Calculated properties

Tc3Pt (P63/mmc, no. 194) | r²SCAN | unscreened free-carrier plasma energy ħω_p 5.45 eV | lowest unscreened intraband plasma energy over electric-field directions 5.00 eV | lowest plasmon frequency 19.23 eV | solar-weighted absorptance of an optically thick sample 35 % | light transmittance τv of a 10 nm layer 7 % | hyperbolic bandwidth 0.00 eV
Y2FeIrAl4 (Amm2, no. 38) | r²SCAN | principal component of the electric field gradient at the iron site -2.52 ×10²¹ V/m² | EFG asymmetry parameter η at the Fe site 0.00
Rh5SnAs (P4/mmm) | HSE06 | computed electronic band gap 0.00 eV
YCr6S8 (R-3, no. 148) | r²SCAN | shortest Cr–S bond length 2.35 angstrom | shortest Y–S bond length 2.73 angstrom
Ag3Te2 (Ibam, no. 72) | r²SCAN | reflectivity for light of wavelength 450 nm 38 % | reflectivity for light of wavelength 550 nm 30 % | reflectivity for light of wavelength 633 nm 21 % | reflectivity for light of wavelength 650 nm 19 %
YW2Si2C (P4/mmm) | r²SCAN | Y 4d PDOS at EF (states/eV/Y atom) 0.32 | W 5d PDOS at EF (states/eV/W atom) 0.62 | Si 3p PDOS at EF (states/eV/Si atom) 0.16 | C 2p PDOS at EF (states/eV/C atom) 0.17
Zr5Co2Rh (I4/mcm, no. 140) | r²SCAN | abs. cross section per particle volume (small sphere in water, 400–700 nm) 13 μm²/μm³ | abs. cross section per particle volume (small sphere in water, 700–1350 nm) 4.0 μm²/μm³
Nb6VW (Amm2, no. 38) | r²SCAN | Nb 4d electron count per atom (filled states) 4.3 | centroid of the occupied Nb 4d PDOS (EF = 0) -1.78 eV | V 3d electron count per atom (filled states) 3.8 | centroid of the occupied V 3d PDOS (EF = 0) -1.44 eV | W 5d electron count per atom (filled states) 4.9 | centroid of the occupied W 5d PDOS (EF = 0) -1.93 eV
Ba2CaUO6 (P21/c) | r²SCAN | B/G 2.29 | longitudinal sound velocity 5.00 km/s | transverse sound velocity 2.63 km/s | average elastic wave velocity vm 2.94 km/s | θD 344 K | amorphous limit of the lattice thermal conductivity 0.88 W/mK
RbY(NH2)4 (C2/c, no. 15) | r2SCAN shifted to the HSE06 gap | threshold energy for direct absorption of 1 per micrometer 4.18 eV | computed energy difference ΔE (absorption onset minus band gap) 0.11 eV | threshold energy for direct absorption of 10 per micrometer 5.63 eV | direct contribution to the absorption coefficient at 589 nm 0.00 per μm | limiting efficiency of a 0.5-micrometre-thick solar cell based on the direct absorption spectrum 0.0 %
pyrochlore Pt2In2O7 | r²SCAN | volume per atom 11.3 Å³/atom
Ruddlesden–Popper Li2SrTa2O7 (I4/mmm, no. 139) | GW (G₀W₀@r2SCAN) | computed electronic band gap 4.25 eV; vs experiment: band gap = 3.9 eV (powder, diffuse reflectance)